Crystal	Space group	System	Theory	Remark	Result	observed
SrCa3MnO5	Cm	-	r²SCAN+U	the magnetic order is undecided	site magnetic moment (max.) 4.30 μ_B; magnetization 0.42 T; magnetic energy difference ΔE = E_other − E_FM (lowest-energy other order) 0.0 meV per magnetic atom	-
LaCuZnAs₂	Cm	-	r²SCAN+rVV10	-	D_calc 6.65 g/cc; decomposition energy (negative if stable) 7 meV/atom; energy of cohesion 4.08 eV/atom	-
Pb3Pa2O8	I4/mmm	gap: HSE06, wavelength: 589, thickness: 500	PBE with spin-orbit coupling, by independent particles and with the shift to HSE06's gap	-	high-frequency dielectric constant in the independent-particle approximation with spin-orbit coupling 6.11	-
Co₂TeO₆	P312	-	r²SCAN+rVV10	-	D_calc 6.30 g/cc; decomposition energy (negative if stable) 74 meV/atom; energy of cohesion 4.48 eV/atom; DOS at E_F 0.39 per eV per atom	-
VP2O7	P1	-	r²SCAN+U	-	site magnetic moment (max.) 0.79 μ_B; magnetization 0.00 T; magnetic energy difference ΔE = E_other − E_FM (lowest-energy other order) -2 meV per magnetic atom	-
K₂S₂O₇	C2	-	HSE06 hybrid DFT	-	net spin moment 0.00 μB per atom	-
BaZnAlF₇	I4mm	-	HSE06 hybrid DFT	-	calculated smallest direct gap 6.35 eV	-
NbZn(001) slab	P4/mmm	-	r2SCAN meta-GGA	-	E_surf 2.10 J m⁻²	-
Fe5V3O12	C2	-	r²SCAN+U	-	net spin moment 0.05 μB per atom	-
CoWF₆	C2	-	r²SCAN+U	-	heat of formation -2.56 eV/atom	-
KGaF₄	Cmcm	-	r2SCAN meta-GGA	-	calculated band gap 6.48 eV	-
CuGeO3	P21/c	-	r2SCAN meta-GGA	-	current spin polarization P (maximized over direction) 0.0 %; largest altermagnetic band splitting 0.00 eV; average altermagnetic spin splitting 0.000 eV; energy of the lowest non-altermagnetic order relative to the lowest altermagnetic order -0.9 meV per magnetic atom	-
CaEuP₂	P6̄2m	-	r²SCAN+rVV10	-	K_0 56 GPa	-
Li2HfI6	R-3	-	r²SCAN+rVV10	-	heat of formation -1.17 eV/atom	-
NaFe2Mo3O12	P-1	-	r²SCAN+U	-	average volume per atom 14.4 Å³ per atom	volume = 14.33 Å³/atom (293 K, diffraction)
Pb₂FeO₂(PO₄)	Cmcm	-	r²SCAN+U	-	D_calc 6.72 g/cc; decomposition energy (negative if stable) 160 meV/atom	-